[r2SCAN+D3(BJ)+SOC] NaCd4P3 (sodium cadmium phosphide) (space group R-3m, #166) (remark: doubtful: it includes the strain energy of another functional's geometry): ΔH_f = -0.26 eV per atom
[DFT-r2SCAN] Sn4GeTe5 (space group R-3m, #166) (remark: doubtful: it includes the strain energy of another functional's geometry): ΔH_f = -0.20 eV per atom
[DFT-PBEsol] intermetallic Ti5MnPt6 (space group Immm, #71): ΔH_f = -0.85 eV per atom
[MACE-MPA-0 (machine-learned potential)] tetragonal GeO2: ΔH_f = -1.78 eV per atom; vs measured: formation enthalpy -580.1 kJ/mol (298.15 K)
[vdW-DF] Rb2K2LiAgAs2 (space group P-1, #2) (remark: doubtful: it includes the strain energy of another functional's geometry): ΔH_f = -0.55 eV per atom
[MACE-MPA-0 (machine-learned potential)] ThPbI2Br4 (space group Cc, #9): ΔH_f = -1.47 eV per atom
[DFT (LDA)] intermetallic Ca3Zn2Cd2 (space group Immm, #71) (remark: doubtful: it includes the strain energy of another functional's geometry): ΔH_f = -0.27 eV per atom
[MACE-MPA-0 (machine-learned potential)] Bi2InS4I (space group C2/m): ΔH_f = -0.47 eV per atom
[DFT-PBEsol] Ta3Pd2 (space group I4/mmm): ΔH_f = -0.31 eV per atom
[DFT-PBEsol] Rb2Cs2Au8As3P (space group C222, #21): ΔH_f = -0.30 eV per atom
[r2SCAN+D4+SOC] Rb2LiAlH6 (rubidium lithium aluminum hydride) (space group Fm-3m, #225) (remark: doubtful: it includes the strain energy of another functional's geometry): ΔH_f = -0.35 eV per atom
[DFT-HSE06] MgRh2Si (magnesium rhodium silicide) (space group Fm-3m, #225) (remark: doubtful: it includes the strain energy of another functional's geometry): ΔH_f = -0.98 eV per atom
[OFR2] Ta2NbTe4 (tantalum niobium telluride) (space group Pm, #6) (remark: doubtful: it includes the strain energy of another functional's geometry): ΔH_f = -0.40 eV per atom
[r2SCAN+D3(BJ)] intermetallic SrMgAgSn2 (space group I-4m2, #119): ΔH_f = -0.48 eV per atom
[r2SCAN+rVV10] intermetallic FeOs2RuAl8 (space group Pm, #6) (remark: doubtful: it includes the strain energy of another functional's geometry): ΔH_f = -0.47 eV per atom
[DFT (LDA)] ScMo2In4 (space group I4/mmm): ΔH_f = 0.00 eV per atom
[optB88-vdW] K2Ir2Te3Se (space group Cm, #8) (remark: doubtful: it includes the strain energy of another functional's geometry): ΔH_f = -0.48 eV per atom
[DFT-PBEsol] TaMn2Ge (tantalum manganese germanide) (space group P4/mmm, #123): ΔH_f = -0.24 eV per atom
[DFT-PBEsol] PtAgF6 (platinum silver fluoride) (space group P-31c, #163): ΔH_f = -1.27 eV per atom
[DFT-r2SCAN] Mg4SiGeO8 (space group F-43m, #216): ΔH_f = -2.85 eV per atom
[BEEF-vdW] Ca2MgNi2O6 (calcium magnesium nickel oxide) (space group Amm2, #38) (remark: doubtful: it includes the strain energy of another functional's geometry): ΔH_f = -1.82 eV per atom
[DFT-PBEsol] Ca3AuIn3Ge2 (calcium gold indium germanide) (space group P-62m, #189): ΔH_f = -0.63 eV per atom
[PET-OMat-S (machine-learned potential)] Sn3Ge2Si7 (space group Cm): ΔH_f = 0.12 eV per atom
[DFT-PBEsol] Mg2RhAl3 (space group R-3m): ΔH_f = -0.41 eV per atom
[rev-vdW-DF2] ScBi7O4S8 (space group I4mm, #107): ΔH_f = -1.04 eV per atom
[r2SCAN+D3(BJ)] Ti2Te5Se (space group Pm, #6): ΔH_f = -0.64 eV per atom
[r2SCAN+D3(BJ)-ATM] SrTcO3 (space group C2/m): ΔH_f = -2.31 eV per atom
[LAK] intermetallic MgHf2In3 (space group P4/mmm, #123) (remark: doubtful: it includes the strain energy of another functional's geometry): ΔH_f = -0.10 eV per atom
[SevenNet-0 (machine-learned potential)] intermetallic BaCa3Pt6Cu2 (space group R3m, #160): ΔH_f = -0.76 eV per atom
[DFT-r2SCAN] PbCdSn3Te5 (lead cadmium tin telluride) (space group Cm, #8): ΔH_f = -0.33 eV per atom
[DFT-PBEsol] intermetallic Ta4NbW5 (space group P4/mmm, #123): ΔH_f = -0.09 eV per atom
[r2SCAN+D3(BJ)] W2SeTe3 (space group Pm, #6), 2D form, 1 monolayer: ΔH_f = -0.13 eV per atom